Computed values

| crystal | space group | case | method | volume per atom [Å³ per atom] | measured |
|---|---|---|---|---|---|
| Ba2Ru3ZnP4 | P4/nmm | - | r2SCAN+rVV10 | 20.0 | - |
| lutetium oxysulphate (Lu2O2(SO4)) | I-42m | - | r2SCAN | 12.0 | - |
| LuTa7Rh2 | P4/mmm | - | r2SCAN | 17.6 | - |
| iridium(III) fluoride (IrF3) | R-3c | - | r2SCAN+rVV10 | 11.8 | volume = 12.13 Å³/atom (diffraction) |
| Ac2BrF5 | P-3m1 | - | r2SCAN | 18.9 | - |
| RbBF4 | P42/nmc | - | r2SCAN | 15.7 | RbBF4 (Pnma): volume = 15.61 Å³/atom (diffraction) |
| ErGa2Al2 | I4/mmm | - | r2SCAN | 18.5 | - |
| Sr3ScGaO6 | R-3c | - | r2SCAN | 13.5 | - |
| TiNbS4 | C2/m | - | r2SCAN+rVV10 | 19.3 | - |
| Ba2Be4Al2O9 | P3 | - | r2SCAN | 11.0 | - |
| grossite (monocalcium dialuminate) | - | - | r2SCAN | 12.4 | volume = 12.32 Å³/atom (diffraction) |
| ScZrNi | Fmmm | - | r2SCAN | 18.4 | - |
| Rb4CdO3 | Cc | - | r2SCAN | 25.1 | - |
| diaspore (AlO(OH)) | Pnma | - | r2SCAN | 7.4 | volume = 7.38 Å³/atom (diffraction) |
| PtIn8O8 | Fm-3m | - | r2SCAN | 15.9 | - |
| tetragonal BaO2 | I4/mmm | no spin | r2SCAN+rVV10 | 16.3 | BaO2 (I4/mmm): volume = 16.33 Å³/atom (diffraction) |
| Rb2AlBO4 | F-43m | - | r2SCAN | 13.0 | - |
| B2 YMg | - | - | r2SCAN | 27.8 | volume = 27.65 Å³/atom (diffraction) |
| CsBePSe4 | I-4 | - | r2SCAN+rVV10 | 28.5 | - |
| LaAcAl2O6 | Fm-3m | - | r2SCAN | 11.2 | - |
| PdPtCu | I4mm | - | r2SCAN | 13.9 | - |
| 4H-zinc monosulfide | - | - | r2SCAN+rVV10 | 19.4 | volume = 19.81 Å³/atom (4-layer polytype, diffraction) |
| Rh4Pt2P | P4/mmm | - | r2SCAN | 14.3 | - |
| Y3Pd13Sb2 | P4/mmm | - | r2SCAN | 17.8 | - |